First-principles data

Q: What does GFN1-xTB (tight binding) give for GaAl2P3 (space group C222) ((010)-plane biaxial strain: -2%)?
A: The E(ε) − E(0) is 5.826 meV/atom and the average in-plane normal stress (+ tensile, − compressive) is -2.226 GPa.

Task: estimate the GGA-PBEsol result for Sc2NAs (space group P3m1).
Answer: formation energy from the elements -1.09 eV atom⁻¹

Q: What does GFN1-xTB (tight binding) give for TiMoSe4 (space group P-6m2) (uniaxial strain ε = -1.5% along [0001]) (remark: doubtful: it relaxed to a cell whose proportions differ from the given one's by over 8%)?
A: The N(E) within ~0.2 eV of E_F is 0.374 states/eV per atom, the E(ε) − E(0) is 1.343 meV/atom and the axial stress under uniaxial loading (tensile positive) is -1.308 GPa.

Q: What does GGA-PBEsol give for an ultrathin sheet of ordered Zn0.5Hg0.5Br2 (under an in-plane biaxial strain of +1.2%)?
A: The hole effective mass (harmonic mean over directions) is 0.793 m_0, the E(ε) − E(0) is 1.380 meV/atom and the mean normal membrane stress (tension positive) is 0.514 N/m.

Q: What does PBE+D3+SOC give for ordered Mg0.5Cd0.25Zn0.25S (space group Pm) (remark: doubtful: it includes the strain energy of another functional's geometry)?
A: The formation energy from the elements is -1.22 eV atom⁻¹.

Task: estimate the GGA-PBE result for fluorite MgF2 (space group Fm-3m).
Answer: formation energy from the elements -3.39 eV atom⁻¹
Experimentally, MgF2 (P42/mnm) has a formation enthalpy of -3.883 eV/atom (quoted CODATA key value).

Task: estimate the PET-OMat-S (machine-learned potential) result for hcp Re (space group P63/mmc) (+1.6% uniaxial strain along [1-100], other dimensions held) (remark: without LO-TO splitting).
Answer: ω_max(Γ) 114 cm-1

Q: What does PW91 give for a sheet of Hf3Se5Te (+1.2% biaxial strain in its plane)?
A: The electron affinity χ is 4.95 eV.